First-principles data

YOF (P21/c), no spin by r²SCANh -> computed energy gap 6.45 eV; vs experimental value: YOF (R-3m): band gap = 7.2 eV (powder)